Task: estimate the r2SCAN meta-GGA result for Nb2Hf2GeSi (P4mm).
Answer: volume 17.8 Å³/atom

Task: estimate the HSE06 hybrid DFT result for Ba3Al2MoO9 (P-3m1) (at 6 GPa).
Answer: volume 11.8 Å³/atom

Task: estimate the revTPSS result for Cd4SSe3 (Pm) (+0.8% biaxial strain in the (001) plane).
Answer: volume 28.4 Å³/atom

Task: estimate the DFT (PBEsol) result for Cu2O (Pn-3m) (+3% biaxial strain in the (110) plane).
Answer: volume 12.6 Å³/atom
Measurements on unstrained Cu2O (Pn-3m) find a volume of 12.96 Å³/atom (diffraction).